{"compound": "Sb4B2O9", "space_group": "P2_12_12", "method": "HSE06 hybrid DFT", "calculated direct band gap [eV]": 4.41, "calculated E_gap with SO coupling [eV]": 4.23, "mass per unit volume [g/cc]": 3.41, "energy relative to competing phases [meV atom⁻¹]": 6}
{"compound": "KNa2CaFe2(PO4)3", "space_group": "C2/c", "method": "r2SCAN+U, with HSE06's ε∞", "wavenumber of the highest vibrational mode at the Brillouin zone center with TO–LO splitting [1/cm]": 1175, "polar coupling factor 1/ε(∞) − 1/ε(0)": 0.266}
{"compound": "TiVW2C4", "space_group": "P-3m1", "method": "r2SCAN meta-GGA", "remark": "the magnetic order is undecided", "magnetic moment [μB per atom]": 0.11}
{"compound": "β-Ta", "space_group": "P4_2/mnm", "method": "r2SCAN meta-GGA", "cell volume per atom [Å³ per atom]": 18.4, "measured": "Ta (P-421m): volume 18.41 Å³/atom (diffraction)"}